Simulation summary

crystal	space group	system	experiment	theory	remark	result
Ti2RuAu	P4/mmm	(110) surface, 10.7 Å film	-	GGA-PBEsol	-	surface energy 1.93 J/m2
Ta4Ru5Zn	P4/mmm	-	-	LDA	doubtful	density of states within about 0.2 eV of the Fermi level 0.855 states/eV per atom
W3MoS6Se2	Imm2	Te substituting for Se, 1 in 4	-	SevenNet-0+D3(BJ) (machine-learned potential)	-	substitution energy 0.87 eV
BaLu₂NiO₅	No. 71	-	BaLu2NiO5 (Pnma): volume 13.13 Å³/atom (diffraction)	GGA-PBEsol	doubtful	volume 12.8 Å³/atom
Mg₆CdZnO₈	No. 65	neutral point defect V_O (next to 5 Mg and 1 Zn), 32-atom cell	-	DD-r²SCANH	-	computed widest gap near the Fermi level 3.789 eV; computed gap between filled and empty levels 3.789 eV
TiPtAg	No. 10	-	-	GGA-PBEsol	-	volume 15.7 Å³/atom
Mg₅YAg₆ (001) surface	No. 10	21.3 Å film	-	r²SCAN	-	work function 4.08 eV
Sc6MgZnO2	Fm-3m	-	-	SevenNet-l3i5 (machine-learned potential)	-	bulk modulus 105 GPa
CuHgSI	Pna21	(100) surface, 10.6 Å film	-	SCAN+rVV10	-	computed band gap 1.25 eV
HgZn₃Se₃Te	No. 156	neutral point defect Oᵢ, 32-atom cell, from the pure elements	-	MACE-MPA-0 (machine-learned potential)	-	defect formation energy 0.49 eV
IrPTe	Pmn21	(010) surface, 4.9 Å film	-	GGA-PBEsol	-	surface energy 1.43 J/m2
Ti₆CrMn₅	No. 65	-	-	r²SCAN	doubtful	lattice constant a 4.309 Å; lattice constant b 12.92 Å; lattice constant c 6.096 Å; density 6.008 g/cm³; mean distance to the nearest neighbour 2.607 Å; mean distance from Mn to its 8 nearest neighbours 2.642 Å
Sn₂Pt₃S₂Se₈	No. 156	point defect Te_S (next to 3 Pt), 1 in 6	-	HSE06+D3(BJ)	-	density of states within about 0.4 eV of the Fermi level 0.100 states/eV per atom
Ba₂CuP₂O₈ (001) surface	No. 12	13.2 Å film	-	r²SCAN	not the ground state	net moment 0.08 μB/atom
Mg3PtPd2	P4/mmm	-	-	GGA-PBEsol	-	density of states within about 0.2 eV of the Fermi level 0.235 states/eV per atom
beta-Nb₂C	No. 162	point defect Mn_Nb, 1 in 18	-	r²SCAN	-	substitution energy 1.37 eV